Calculated properties

When the Ni2Si/Si(001) interface, with Te segregation is calculated with r2SCAN meta-GGA, the interfacial energy is 1.28 J/m². When TaTc on amorphous Al2O3 is calculated with r2SCAN meta-GGA (remark: a learned potential made the glass; this method failed a lab check: effective work function on HfO₂), the effective work function is 4.10 eV. When Bi3Nb on top of a-Al2O3 is calculated with r2SCAN meta-GGA (remark: a learned potential made the glass; this method failed a lab check: effective work function on HfO₂), the effective work function is 4.21 eV. We ran r2SCAN+rVV10 on orthorhombic NiGe(001) deposited on orthorhombic FeAs2(010) and found that its shortest interatomic distance across the interface is 2.32 Å and its interfacial dipole is -0.530 eV. We ran r2SCAN meta-GGA on AuCu3-type YSn3 [Pm-3m, No. 221] and found that its heat of formation is -0.4 eV/atom. Experiment gives it a formation enthalpy of -209.2 kJ/mol (calorimetry). When orthorhombic Pb2OClF(001) deposited on cubic Li2O(111) is calculated with r2SCAN+rVV10, the work of separation (WoS) is 0.349 J/m², the shortest interatomic distance across the interface is 1.84 Å and the interfacial dipole is 0.525 eV. When rhombohedral Cs2O(10-14) deposited on orthorhombic SiSe2(110) is calculated with r2SCAN+rVV10, the work of separation (WoS) is 0.233 J/m², the shortest interatomic distance across the interface is 3.42 Å and the interfacial dipole is -1.68 eV. We ran r2SCAN+rVV10 with HSE06 band edges on a hexagonal TiB2(0001)/cubic Cs2GeF6(111) Schottky contact (remark: this method failed a lab check: a barrier's change between two metals on one substrate) and found that its ΦBn is 0.659 eV and its ΦBp is 8.13 eV. When ZnO(11−20) covered by Pt(111) is calculated with r2SCAN+rVV10 with HSE06 band edges, the ΦBn is 0.595 eV. When Pt on ZnO is measured, the Schottky barrier for electrons is 0.75 eV (300 K, n-type; average where reported values spread). We ran r2SCAN+rVV10 on hexagonal NbN(10-10) deposited on orthorhombic Ca2Si(100) and found that its shortest interatomic distance across the interface is 2.46 Å and its interfacial dipole is 2.90 eV. We ran r2SCAN+rVV10 on rhombohedral Ni3Se2(10-11) deposited on cubic Cu(111) and found that its work of separation (WoS) is 1.93 J/m², its shortest interatomic distance across the interface is 2.42 Å and its work function difference (film minus the substrate) is -0.331 eV. When P63/mmc Ti2GaN(0001) on P4/mmm TlAlF4(001) is calculated with r2SCAN+rVV10 with HSE06 band edges (remark: this method failed a lab check: a barrier's change between two metals on one substrate), the ΦBn is 2.04 eV and the ΦBp is 3.22 eV. We ran r2SCAN meta-GGA on Y5Ge3 [P63/mcm, No. 193] and found that its work of adhesion on sapphire(0001) (r2SCAN) is 2.39 J/m². We ran r2SCAN+rVV10 with HSE06 band edges on a cubic HfW2(111)/rhombohedral La4Ti3O12(0001) Schottky contact (remark: this method failed a lab check: a barrier's change between two metals on one substrate) and found that its ΦBn is 0.514 eV and its ΦBp is 3.98 eV. When a cubic Cu3VS4(110)/cubic K2S(110) heterostructure is calculated with r2SCAN+rVV10 with HSE06 band edges, the VBM of the film relative to the substrate is 0.356 eV and the CBM of the film relative to the substrate is -0.997 eV. When tetragonal NiSi3P4(102) deposited on HfO2(110) [Pca21] is calculated with r2SCAN+rVV10, the work of separation (WoS) is 1.91 J/m², the shortest interatomic distance across the interface is 1.66 Å and the interfacial dipole is 2.19 eV. We ran r2SCAN+rVV10 with HSE06 band edges on Pa-3 ZnSe2(100) on Pm-3m BaSnO3(100) and found that its VBM of the film relative to the substrate is 1.96 eV and its CBM of the film relative to the substrate is 1.02 eV. When Mg2ZrIn3 [Cmmm, No. 65] is calculated with r2SCAN meta-GGA, the bulk modulus K is 69 GPa. When Mn5Ge [Cmmm, No. 65] is calculated with r2SCAN meta-GGA (remark: the magnetic order is undecided), the largest site-resolved magnetic moment is 3.88 Bohr magnetons, the spontaneous magnetization is 0.00 T and the magnitude of the spin polarization at the Fermi level is 0.00 %. When cubic PbTe(110) deposited on cubic KMgH3(110) is calculated with r2SCAN+rVV10, the work of separation (WoS) is 0.556 J/m², the shortest interatomic distance across the interface is 2.24 Å and the interfacial dipole is 0.694 eV. We ran r2SCAN+rVV10 with HSE06 band edges on a trigonal Ge2Sb2Te5(0001)/monoclinic GdNbO4(010) heterostructure (remark: 4f levels left out) and found that its VBM of the film relative to the substrate is 3.28 eV and its CBM of the film relative to the substrate is -1.58 eV. We ran r2SCAN meta-GGA on ZrFe4Si2 [Pnnm, No. 58] and found that its volume per atom is 13 A^3/atom. When BaNpO3 [Pm-3m, No. 221] is calculated with r2SCAN meta-GGA (remark: the magnetic order is undecided), the net magnetization is 0.0 μB/atom. When cubic Cu2O(111) deposited on cubic Mg2GeO4(111) is calculated with r2SCAN+rVV10, the work of separation (WoS) is 2.13 J/m², the shortest interatomic distance across the interface is 1.80 Å and the interfacial dipole is -1.15 eV. When monoclinic Nb6C5(11-1) deposited on trigonal SrSb2O6(11-20) is calculated with r2SCAN+rVV10, the shortest interatomic distance across the interface is 2.05 Å and the interfacial dipole is -1.09 eV. We ran r2SCAN+rVV10 on Pm-3m NbIr3(111) on P-3m1 HfTe2(0001) and found that its work of separation (WoS) is 1.10 J/m², its shortest interatomic distance across the interface is 2.66 Å and its work function difference (film minus the substrate) is 0.603 eV. When LiNbO3(11−20) covered by Ir(111) is calculated with r2SCAN+rVV10, the interfacial spacing d is 1.74 Å. We ran r2SCAN+rVV10 on tetragonal TaRu(110) deposited on rhombohedral Al4C3(0001) (remark: this method failed a lab check: work of separation) and found that its work of separation (WoS) is 2.36 J/m². We ran HSE06 with r2SCAN's spin-orbit shift on monolayer Mo0.75W0.25Te2 stacked on monolayer PtS2 and found that its calculated bandgap of the bottom layer is 2.62 eV and its calculated bandgap of the top layer is 1.33 eV. When a cubic Ag2O(100)/rhombohedral MgCO3(10-14) heterostructure is calculated with r2SCAN+rVV10 with HSE06 band edges, the VBM of the film relative to the substrate is 2.54 eV and the CBM of the film relative to the substrate is -3.58 eV. When the a-Al2Zn2O5–GaN interface is calculated with r2SCAN meta-GGA (remark: a learned potential made the glass), the density of the insulating layer is 3.77 g/cm^3 and the optical dielectric constant of the insulator is 2.98. When tetragonal TiAl(101) deposited on orthorhombic KAuO2(011) is calculated with r2SCAN+rVV10 (remark: this method failed a lab check: work of separation), the work of separation (WoS) is 4.72 J/m².